Calculated properties

According to r²SCAN+rVV10, Ag2InGaTe4 (I-4) has a volumetric mass density of 5.95 g/cm3, an energy relative to the most stable decomposition products of 2 meV per atom and a cohesive energy E$_c$ of 3.07 eV atom⁻¹.
In the lab, Lu2O3 (Ia-3) shows a formation enthalpy of -1900 kJ/mol, or -3.9 eV/atom. At the DFT-r2SCAN level, cubic lutetia shows a formation energy per atom of -3.86 eV atom⁻¹.
According to r²SCAN+rVV10, TiOBr (Pmmn) has a magnetic moment of 0.00 μ_B/atom.
According to r²SCANh, LuBiO3 (R-3) has a computed electronic band gap of 4.05 eV.
According to r²SCAN+U, Rb$_3$Mn$_2$F$_7$ (#139) has a volumetric mass density of 4.13 g/cm3 and an energy relative to the most stable decomposition products of -1 meV per atom.
At the r²SCAN with spin-orbit coupling level, caesium bismuthide (Cs$_3$Bi) (#225) shows an electronic band gap (r2SCAN meta-GGA, SOC included) of 0.59 eV.
According to DFT-HSE06, BaFeBr$_4$ (#114) has a bandgap calculated with the HSE06 hybrid functional of 3.64 eV.
According to r²SCAN+rVV10, Tl$_2$BaTe$_2$ (#166) has a computed electronic band gap of 1.40 eV.
According to DFT-r2SCAN, MnPdGe (#62) has a site magnetic moment (max.) of 3.85 μB and an abs(P(E$_F$)) of 3 %.
According to DFT-r2SCAN, Ta2W (I4/mmm) has a magnetic moment of 0.00 μ_B/atom.
At the DFT-r2SCAN level, Zr$_2$CuAl$_3$ (#194) shows a volumetric mass density of 5.36 g/cm3, an energy relative to the most stable decomposition products of -24 meV per atom, a cohesive energy E$_c$ of 4.91 eV atom⁻¹ and a total density of states (TDOS) at E$_F$ of 0.48 per eV per atom.
According to DFT-HSE06, CsScS$_2$ (#15) has a volume of 37.4 Å³ per atom.
According to DFT-r2SCAN, Th2Mn3C2As2 (I4/mmm) has a site magnetic moment (max.) of 3.64 μB, a saturation magnetic polarisation J$_s$ of 0.00 T, an abs(P(E$_F$)) of 0.0 % and a lowest energy among non-FM spin configurations, referenced to FM of -136 meV per magnetic atom.
At the PBEsol+DMFT at 600 K level, YMnBr (#164) (double counting: following, kelvin: 600) shows a DMFT magnetic-ion character of the band-edge states (lesser of the two edge values, 0 if there is no gap or a broad band defines it) of 0.0 %.
According to DFT-r2SCAN, AcAuAl (Imm2) has a magnetic moment of 0.00 μ_B/atom.
According to r²SCAN+U, Ra3CoO5 (R3c) has a magnetic moment of 0.00 μ_B/atom.
At the r²SCAN+rVV10 level, AgPb$_2$AuI$_6$ (#6) shows a computed smallest direct band-gap energy E$_g$,dir of 1.91 eV.
Experiment gives AuCl (I41/amd) a density of 7.57 g/cm³. At the r²SCAN+D4 level, AuCl (Ibam) shows a volumetric mass density of 7.66 g/cm3 and an energy relative to the most stable decomposition products of 41 meV per atom.
According to DFT-r2SCAN, CsTcH$_8$ (#9) has a volumetric mass density of 3.47 g/cm3 and an energy relative to the most stable decomposition products of 49 meV per atom.
At the r²SCAN+rVV10 level, Rb$_3$SbTe$_4$ (#217) shows a computed smallest direct band-gap energy E$_g$,dir of 0.76 eV.
According to DFT-PBE, CaCrF$_4$ (#109) has a volumetric mass density of 3.05 g/cm3, an energy relative to the most stable decomposition products of 123 meV per atom and a cohesive energy E$_c$ of 4.80 eV atom⁻¹.
At the DFT-r2SCAN level, distorted perovskite strontium hafnium sulfide shows a volumetric mass density of 5.17 g/cm3, an energy relative to the most stable decomposition products of 7 meV per atom and a cohesive energy E$_c$ of 5.49 eV atom⁻¹.
According to DFT-HSE06, Sc$_5$Rh$_3$S$_{12}$ (#2) has a computed electronic band gap of 1.78 eV.
At the DFT-r2SCAN level, RbKTe2 (P-62m) shows a formation energy per atom of -1.02 eV atom⁻¹.
At the DFT-r2SCAN level, CaCoGe$_2$ (#63) shows a formation energy per atom of -0.41 eV atom⁻¹.
According to DFT-r2SCAN, Cs$_2$NaCeBr$_6$ (#225) has a volume of 38.5 Å³ per atom.
According to DFT-r2SCAN, Sr2Ge (Fm-3m) has a magnetic moment of 0.00 μ_B/atom.
When LaAgOS (P4/nmm) is measured, the volume is 18.53 Å³/atom (diffraction). According to r²SCANh, LaAgOS (P4/nmm) has a volume of 18.8 Å³ per atom.
According to DFT-r2SCAN, CrIr$_3$ZnGa (#129) has a shear modulus G of 100 GPa and a Young's modulus of 264 GPa.
At the DFT-r2SCAN level, NdMnGe3 (Cm) (remark: 4f moments left out) shows a site magnetic moment (max.) of 2.69 μB, a saturation magnetic polarisation J$_s$ of 0.00 T, an abs(P(E$_F$)) of 0.0 % and a lowest energy among non-FM spin configurations, referenced to FM of -15 meV per magnetic atom.
At the DFT-r2SCAN level, Nb5GaSn2 (I4/mcm) shows a volumetric mass density of 8.73 g/cm3, an energy relative to the most stable decomposition products of -20 meV per atom, a cohesive energy E$_c$ of 5.50 eV atom⁻¹ and a total density of states (TDOS) at E$_F$ of 0.55 per eV per atom.
At the r²SCANh level, RbLuW$_2$O$_8$ (#49) shows a volume of 15.0 Å³ per atom.